Computed values

When CoHgC<sub>4</sub>N<sub>4</sub>Se<sub>3</sub>S (P1) is calculated with HSE06, the calculated E<sub>gap</sub> is 3.17 eV.

We ran DD-RSH-CAM on half-Heusler TiRhSb (F-43m) and found that its calculated E<sub>gap</sub> is 1.22 eV.

We ran optB88-vdW on β-gallium(II) sulfide (P6<sub>3</sub>/mmc) and found that its calculated E<sub>gap</sub> is 1.26 eV. Experiment gives it a band gap of 2.59 eV (beta polytype, hexagonal, 77 K).

When InGa<sub>3</sub>NP<sub>2</sub>As (Pmm2) ((001)-plane biaxial strain: +3%) is calculated with evGW0@r2SCAN, the calculated E<sub>gap</sub> is 0.75 eV.

We ran LAK on Ag<sub>2</sub>SiSe<sub>3</sub> (P2<sub>1</sub>/c) (uniaxially strained by -1.2% along [010]) and found that its calculated E<sub>gap</sub> is 1.48 eV.

When BaPdTe (Cmcm) is calculated with PBE0, the calculated E<sub>gap</sub> is 1.27 eV.

We ran HSE06 on SrMgGa<sub>3</sub> (I-4m2) and found that its calculated E<sub>gap</sub> is 0.00 eV.

We ran DSH on SrCaO<sub>2</sub> (P4/mmm) and found that its calculated E<sub>gap</sub> is 6.49 eV.

When Ca<sub>2</sub>MnI<sub>6</sub> (P-31m) is calculated with HSE06, the calculated E<sub>gap</sub> is 4.06 eV.

When ZrPtZn (P-62m) (on the lattice of ZrPtAl) is calculated with HSE06, the calculated E<sub>gap</sub> is 0.00 eV.

When LaY<sub>3</sub>Sb<sub>2</sub>Se<sub>2</sub> (Pm) is calculated with PBEsol, the calculated E<sub>gap</sub> is 0.00 eV.

When YGa<sub>2</sub>Ge<sub>2</sub> (P-3m1) (lattice fixed to that of YAl<sub>2</sub>Ge<sub>2</sub>) is calculated with HSE06, the calculated E<sub>gap</sub> is 0.00 eV.

We ran PBEsol on CuNbO<sub>3</sub> (C2/m) ((001)-plane biaxial strain: +2.4%) and found that its calculated E<sub>gap</sub> is 0.99 eV. As measured, unstrained CuNbO3 (monoclinic, C2/m) has a band gap of 2.0 eV.

We ran LDA on Ir<sub>2</sub>SbAsTe<sub>2</sub> (Pm) and found that its calculated E<sub>gap</sub> is 0.00 eV.

When BeHg<sub>4</sub>STe<sub>4</sub> (Imm2) is calculated with HSE06, the calculated E<sub>gap</sub> is 0.24 eV.

We ran DD-RSH-CAM on BeLiVO<sub>4</sub> (I-4) and found that its calculated E<sub>gap</sub> is 7.51 eV.

When CdGdPtGe<sub>2</sub> (I-4m2) is calculated with r²SCAN, the calculated E<sub>gap</sub> is 0.00 eV.

When Al<sub>3</sub>BP<sub>4</sub> (P-4m2) is calculated with DD-RSH-CAM, the calculated E<sub>gap</sub> is 1.87 eV.

When DyPdBi (F-43m) is calculated with HSEsol (remark: not the ground state), the calculated E<sub>gap</sub> is 0.00 eV.

We ran PBEsol+DMFT on CaNiS2 (Cmcm) and found that its calculated E<sub>gap</sub> is 0.00 eV.

When CaZnP (C2/m) (uniaxially strained by +1% along [010]) is calculated with GW (G₀W₀@r2SCAN), the calculated E<sub>gap</sub> is 1.26 eV.

We ran RS-DDH on ideal β-cristobalite germanium dioxide (Fd-3m) and found that its calculated E<sub>gap</sub> is 7.66 eV. As measured, GeO2 (rutile, P42/mnm) has a band gap of 4.68 eV.

When HfZrZnIn (P4mm) (on the lattice of HfTiZnIn) is calculated with mBEEF, the calculated E<sub>gap</sub> is 0.00 eV.

When tetragonal hafnium oxide ((001)-plane biaxial strain: -3.6%) is calculated with HSE06, the calculated E<sub>gap</sub> is 6.37 eV. Experimentally, unstrained HfO2 (monoclinic, P21/c) has a band gap of 5.8 eV.

We ran HSE06 on Be<sub>2</sub>AsN<sub>3</sub> (Cmc2<sub>1</sub>) (pressure: 10 GPa) and found that its calculated E<sub>gap</sub> is 5.25 eV.

When BeCdSe<sub>2</sub> (P-4m2) is calculated with evGW0@r2SCAN, the calculated E<sub>gap</sub> is 2.72 eV.

When LaScCN<sub>2</sub>O<sub>2</sub> (P3m1) (lattice fixed to that of LaYCN<sub>2</sub>O<sub>2</sub>) is calculated with DD-r2SCANH, the calculated E<sub>gap</sub> is 5.20 eV.

We ran optB86b-vdW on Sc3Bi2Se (Immm) and found that its calculated E<sub>gap</sub> is 0.00 eV.

When NaLi<sub>2</sub>P (R3m) is calculated with r²SCAN, the calculated E<sub>gap</sub> is 1.02 eV.

We ran PBEsol on Ba<sub>3</sub>NbSn<sub>2</sub>O<sub>9</sub> (P-3m1) and found that its calculated E<sub>gap</sub> is 0.00 eV.

We ran HSEsol on BaSbAs (Amm2) (at 3 GPa) and found that its calculated E<sub>gap</sub> is 0.00 eV.

When Al2AsBi (R3m) (on the lattice of Al2AsSb) is calculated with PBEsol+D3, the calculated E<sub>gap</sub> is 0.00 eV.